Calculated properties

Within DFT-r2SCAN, Hf$_2$TiZn$_6$ (P6/mmm) is found to have a shear modulus of elasticity of 76.9 GPa, a modulus of elasticity of 189 GPa, a Poisson's ratio of 0.23, a ρ of 9.17 g/cc, a K of 117 GPa and an elastic anisotropy index Aᵁ of 0.19.
Within DFT-r2SCAN, ScGaO$_3$ (Pnma) is found to have a shear modulus of elasticity of 93.8 GPa, a modulus of elasticity of 245 GPa, a Poisson's ratio of 0.30, a ρ of 5.40 g/cc, a K of 203 GPa and an elastic anisotropy index Aᵁ of 0.41.
Within DFT-r2SCAN, GaSi$_3$C$_3$N (Pm) is found to have a shear modulus of elasticity of 176 GPa, a modulus of elasticity of 418 GPa, a Poisson's ratio of 0.18, a ρ of 4.03 g/cc, a K of 221 GPa and an elastic anisotropy index Aᵁ of 0.17.
Within DFT-r2SCAN, ordered MgSe$_{0.2}$S$_{0.8}$ (I4/mmm) is found to have a shear modulus of elasticity of 54.7 GPa, a modulus of elasticity of 132 GPa, a Poisson's ratio of 0.21, a ρ of 3.00 g/cc, a K of 76.3 GPa and an elastic anisotropy index Aᵁ of 0.01.
ScRhSb (F$\bar{4}$3m) was studied in DFT-r2SCAN, where its shear modulus of elasticity equals 48.3 GPa, its modulus of elasticity equals 128 GPa, its Poisson's ratio equals 0.33, its ρ equals 7.21 g/cc, its K equals 123 GPa and its elastic anisotropy index Aᵁ equals 0.05.
Within r2SCAN+rVV10, TaMoTe$_4$ (Pmn2$_1$) is found to have a shear modulus of elasticity of 21.4 GPa, a modulus of elasticity of 55.9 GPa, a Poisson's ratio of 0.31, a ρ of 8.36 g/cc, a K of 42.8 GPa and an elastic anisotropy index Aᵁ of 8.2.
La$_2$YScS$_6$ (P2$_1$/c) was studied in DFT-r2SCAN, where its shear modulus of elasticity equals 33.4 GPa, its modulus of elasticity equals 87.1 GPa, its Poisson's ratio equals 0.30, its ρ equals 4.16 g/cc, its K equals 72.6 GPa and its elastic anisotropy index Aᵁ equals 0.41.
Ga2Al4O9 (P-3c1) was studied in DFT-r2SCAN, where its shear modulus of elasticity equals 140 GPa, its modulus of elasticity equals 354 GPa, its Poisson's ratio equals 0.26, its ρ equals 4.88 g/cc, its K equals 249 GPa and its elastic anisotropy index Aᵁ equals 0.21.
Within r2SCAN+rVV10, BaPtBi (P$\bar{6}$m2) is found to have a shear modulus of elasticity of 19.9 GPa, a modulus of elasticity of 53.6 GPa, a Poisson's ratio of 0.34, a ρ of 9.74 g/cc, a K of 51.6 GPa and an elastic anisotropy index Aᵁ of 0.77.
Within DFT-r2SCAN, Pt$_5$Ge (C2/m) is found to have a shear modulus of elasticity of 52.7 GPa, a modulus of elasticity of 147 GPa, a Poisson's ratio of 0.40, a ρ of 18.9 g/cc, a K of 236 GPa and an elastic anisotropy index Aᵁ of 0.60.
Ti2BC (Cmcm) was studied in DFT-r2SCAN, where its shear modulus of elasticity equals 175 GPa, its modulus of elasticity equals 416 GPa, its Poisson's ratio equals 0.19, its ρ equals 4.68 g/cc, its K equals 226 GPa and its elastic anisotropy index Aᵁ equals 0.12.
Within DFT-r2SCAN, SrGeOS (Pbcm) is found to have a shear modulus of elasticity of 24.9 GPa, a modulus of elasticity of 63.3 GPa, a Poisson's ratio of 0.27, a ρ of 3.97 g/cc, a K of 44.7 GPa and an elastic anisotropy index Aᵁ of 1.9.
LaYSc$_3$ (C2/m) was studied in DFT-r2SCAN, where its shear modulus of elasticity equals 17.3 GPa, its modulus of elasticity equals 45.8 GPa, its Poisson's ratio equals 0.32, its ρ equals 4.17 g/cc, its K equals 42.8 GPa and its elastic anisotropy index Aᵁ equals 4.1.
Within DFT-r2SCAN, Mg$_5$NiCu$_4$ (P4/mmm) is found to have a shear modulus of elasticity of 39.8 GPa, a modulus of elasticity of 102 GPa, a Poisson's ratio of 0.29, a ρ of 4.84 g/cc, a K of 79.9 GPa and an elastic anisotropy index Aᵁ of 3.1.
Sr$_3$Rh (Cmcm) was studied in r2SCAN+rVV10, where its shear modulus of elasticity equals 11.7 GPa, its modulus of elasticity equals 29.5 GPa, its Poisson's ratio equals 0.27, its ρ equals 4.15 g/cc, its K equals 20.0 GPa and its elastic anisotropy index Aᵁ equals 0.39.
YIrSb (P-62m) was studied in DFT-r2SCAN, where its shear modulus of elasticity equals 58.7 GPa, its modulus of elasticity equals 153 GPa, its Poisson's ratio equals 0.30, its ρ equals 10.6 g/cc, its K equals 130 GPa and its elastic anisotropy index Aᵁ equals 0.12.
Sr$_2$Pd$_3$O$_8$ (C2/m) was studied in DFT-r2SCAN, where its shear modulus of elasticity equals 41.1 GPa, its modulus of elasticity equals 111 GPa, its Poisson's ratio equals 0.35, its ρ equals 5.76 g/cc, its K equals 120 GPa and its elastic anisotropy index Aᵁ equals 0.66.
Within DFT-r2SCAN, Sr2B5O9Cl (Pnn2) is found to have a shear modulus of elasticity of 50.7 GPa, a modulus of elasticity of 124 GPa, a Poisson's ratio of 0.22, a ρ of 3.23 g/cc, a K of 71.7 GPa and an elastic anisotropy index Aᵁ of 1.0.
LaIrCuAl$_5$ (Imm2) was studied in DFT-r2SCAN, where its shear modulus of elasticity equals 59.5 GPa, its modulus of elasticity equals 149 GPa, its Poisson's ratio equals 0.26, its ρ equals 6.10 g/cc, its K equals 101 GPa and its elastic anisotropy index Aᵁ equals 0.16.
Within DFT-r2SCAN, sperrylite (PtAs$_2$) is found to have a shear modulus of elasticity of 99.3 GPa, a modulus of elasticity of 245 GPa, a Poisson's ratio of 0.23, a ρ of 10.6 g/cc, a K of 153 GPa and an elastic anisotropy index Aᵁ of 0.32. Experiment gives it a density of 10.79 g/cm³ (300 K) and a bulk modulus of 224 GPa (cubic pyrite, powder, synchrotron X-ray diffraction in diamond anvil cell).
Mn$_2$(SO$_4$)(OH)$_2$ (C2/c) was studied in r2SCAN+U, where its shear modulus of elasticity equals 33.2 GPa, its modulus of elasticity equals 87.4 GPa, its Poisson's ratio equals 0.32, its ρ equals 3.40 g/cc, its K equals 78.8 GPa and its elastic anisotropy index Aᵁ equals 0.39.
Ca2FeNb2O8 (C2/c) was studied in r2SCAN+U, where its shear modulus of elasticity equals 41.5 GPa, its modulus of elasticity equals 111 GPa, its Poisson's ratio equals 0.33, its ρ equals 4.63 g/cc, its K equals 104 GPa and its elastic anisotropy index Aᵁ equals 1.1.
La$_3$Ag$_3$Al$_8$ (Immm) was studied in DFT-r2SCAN, where its shear modulus of elasticity equals 51.4 GPa, its modulus of elasticity equals 126 GPa, its Poisson's ratio equals 0.23, its ρ equals 5.39 g/cc, its K equals 77.7 GPa and its elastic anisotropy index Aᵁ equals 0.55.
La2Mg17 (R-3m) was studied in DFT-r2SCAN, where its shear modulus of elasticity equals 31.6 GPa, its modulus of elasticity equals 75.1 GPa, its Poisson's ratio equals 0.19, its ρ equals 2.44 g/cc, its K equals 40.1 GPa and its elastic anisotropy index Aᵁ equals 0.04.
Within r2SCAN+rVV10, Ca(NH$_2$SO$_3$)$_2$·4H$_2$O (C2/c) is found to have a shear modulus of elasticity of 14.5 GPa, a modulus of elasticity of 38.0 GPa, a Poisson's ratio of 0.31, a ρ of 2.08 g/cc, a K of 30.4 GPa and an elastic anisotropy index Aᵁ of 0.79.
Ti$_2$PdC (P6$_3$/mmc) was studied in DFT-r2SCAN, where its shear modulus of elasticity equals 62.1 GPa, its modulus of elasticity equals 167 GPa, its Poisson's ratio equals 0.35, its ρ equals 6.80 g/cc, its K equals 182 GPa and its elastic anisotropy index Aᵁ equals 0.78.
Within DFT-r2SCAN, Sr$_2$MgPt$_4$Al$_3$ (P$\bar{4}$m2) is found to have a shear modulus of elasticity of 23.5 GPa, a modulus of elasticity of 65.3 GPa, a Poisson's ratio of 0.39, a ρ of 8.75 g/cc, a K of 96.3 GPa and an elastic anisotropy index Aᵁ of 2.4.
Within DFT-r2SCAN, La$_2$Ir$_3$InGa$_4$ (P$\bar{4}$m2) is found to have a shear modulus of elasticity of 24.6 GPa, a modulus of elasticity of 69.1 GPa, a Poisson's ratio of 0.41, a ρ of 10.5 g/cc, a K of 122 GPa and an elastic anisotropy index Aᵁ of 1.4.
TbOsB2 (Pnma) was studied in DFT-r2SCAN, where its shear modulus of elasticity equals 135 GPa, its modulus of elasticity equals 335 GPa, its Poisson's ratio equals 0.24, its ρ equals 12.3 g/cc, its K equals 216 GPa and its elastic anisotropy index Aᵁ equals 0.18.
BaIr$_2$ (P6/mmm) was studied in DFT-r2SCAN, where its shear modulus of elasticity equals 34.3 GPa, its modulus of elasticity equals 92.5 GPa, its Poisson's ratio equals 0.35, its ρ equals 11.1 g/cc, its K equals 91.2 GPa and its elastic anisotropy index Aᵁ equals 1.2.
Y$_3$Mg$_2$RhIr$_2$In (Amm2) was studied in DFT-r2SCAN, where its shear modulus of elasticity equals 34.3 GPa, its modulus of elasticity equals 92.3 GPa, its Poisson's ratio equals 0.35, its ρ equals 8.17 g/cc, its K equals 101 GPa and its elastic anisotropy index Aᵁ equals 0.50.
Within DFT-r2SCAN, CaScPd$_6$ (P4/mmm) is found to have a shear modulus of elasticity of 41.3 GPa, a modulus of elasticity of 112 GPa, a Poisson's ratio of 0.35, a ρ of 9.15 g/cc, a K of 127 GPa and an elastic anisotropy index Aᵁ of 1.7.